HSE06@PBE run on (0 0 1)-oriented lithium fluoride surface, 10.0 Å thick layer finished: calculated bandgap energy = 8.73 eV [experiment: bulk LiF (Fm-3m): band gap 14.0 eV]
r2SCAN meta-GGA run on zincblende zinc sulfide in F-43m finished: average volume per atom = 19.6 Å^3/atom [experiment: volume 20.51 Å³/atom (diffraction)]
DFT (PBE) run on HfWN2 in P-6m2, (11-20) surface, 5.8 Å film (remark: doubtful: it includes the strain energy of another functional's geometry) finished: E_surf = 2.45 J m-2
rev-vdW-DF2 run on (11-20)-oriented SnSiGe₂ surface in R3m, film thickness: 6.3 Å, termination: H finished: electron affinity (EA) = 3.76 eV
r2SCAN meta-GGA run on AlTi₆SiC₄ in P-6m2 finished: unit cell dimension a = 3.069 Å, lattice parameter c = 18.14 Å
DFT (PBE) run on vanadium monoboride, thin film exposing the (001) face, thickness ≈ 9 Å, W substituted for the outermost V finished: calculated bandgap energy = 0.00 eV
DFT (PBE) run on RuCu2Al6 in P-3m1 finished: unit cell dimension a = 4.072 Å, lattice parameter c = 10.34 Å
r2SCAN meta-GGA run on HfSiC₂ in R3m, neutral Si-on-C antisite defect (next to 3 Hf and 1 Si), supercell size: 28 atoms (remark: doubtful: a label or description may not fit the structure that was computed) finished: average outward movement of the atoms coordinating the defect site = 0.173 Å, displacement d_max of the most displaced host atom = 0.692 Å
DFT-LDA run on SnInAg in P3m1 (remark: doubtful: it includes the strain energy of another functional's geometry) finished: enthalpy of formation = 0.05 eV atom⁻¹
PBE+D3(BJ) run on Hg2Ga2Se3Te in P3m1, Cd substituting for Hg (1-fold site), 12.5% Cd finished: unit cell dimension a = 3.754 Å, lattice parameter c = 16.96 Å, ⟨dNN⟩ at the dopant site = 2.566 Å, volume change per atom = -0.099 %
DFT (PBEsol) run on MoW₂Te₄Se₂, isolated sheet finished: ionization potential (IP) = 4.88 eV
MACE-MPA-0 (machine-learned potential) run on fct iron platinum finished: average volume per atom = 14.1 Å^3/atom [experiment: volume 13.70 Å³/atom (diffraction)]
DFT (PBE) run on AuInSe2 in R3m (remark: doubtful: it includes the strain energy of another functional's geometry) finished: enthalpy of formation = -0.19 eV atom⁻¹
DFT (PBE) run on cobalt aluminide, thin film exposing the (100) face, roughly 8 angstroms thick, using the ordered phase's crystallographic axes, outermost aluminum atoms replaced by germanium finished: nearest-neighbor distance averaged over all atoms = 2.440 Å, thickness excluding van der Waals radii = 6.860 Å, nearest-neighbor distance between a substituted site and the rest of the film = 2.456 Å
DFT (PBEsol) run on CdZnTe2 in I-42d, (110) surface, 4.5 Å film finished: electron affinity (EA) = 3.24 eV
PET-OMat-S (machine-learned potential) run on Sc2Au2SnGe in P-4m2 finished: G_VRH = 37.54 GPa, modulus of elasticity (Hill average) = 98.36 GPa, single-crystal elastic constant C11 = 146.5 GPa, single-crystal elastic constant C12 = 40.29 GPa, single-crystal elastic constant C13 = 71.14 GPa, single-crystal elastic constant C33 = 118.5 GPa
DFT (PBEsol) run on VNb₂Ta₃C₃ in P3m1 finished: near-Fermi-level density of states (DOS, window half-width ≈ 0.4 eV) = 0.427 states/eV per atom
r2SCAN+SOC run on (1 1 0)-oriented Al₄CuW surface in Cmme, 4.5 Å thick layer finished: vacuum work function = 4.37 eV
rev-vdW-DF2 run on FeVBr₆ in R3, isolated sheet, number of layers: 2 (remark: not the ground state) finished: net magnetic moment μ = 0.76 μ_B/atom
DFT-LDA run on PbGeSi₆C₆Sn₂ in Pm (remark: doubtful: it includes the strain energy of another functional's geometry) finished: enthalpy of formation = 0.31 eV atom⁻¹
DFT (PBEsol) run on Si5CGe4 in R3m, V substituting for Si (site 2 of 5), 1 in 15 finished: unit cell dimension a = 3.740 Å, lattice parameter c = 47.10 Å, average distance from the dopant site to its 4 nearest neighbors = 2.390 Å, volume change per atom = 0.190 %
DFT (PBE) run on argutite (germanium dioxide), (1 0 1) facet, 4.8 Å thick layer finished: electron affinity (EA) = 4.42 eV
DFT (PBEsol) run on VInSe₄ in P2/m finished: near-Fermi-level density of states (DOS, window half-width ≈ 0.2 eV) = 0.552 states/eV per atom, near-EF spin polarization = 22.04 %, maximum local spin moment = 0.415 Bohr magnetons
r2SCAN meta-GGA run on PtCoSi₄ in R-3m, Fe substituting for Co, sublattice concentration 1/4 finished: near-Fermi-level density of states (DOS, window half-width ≈ 0.4 eV) = 0.231 states/eV per atom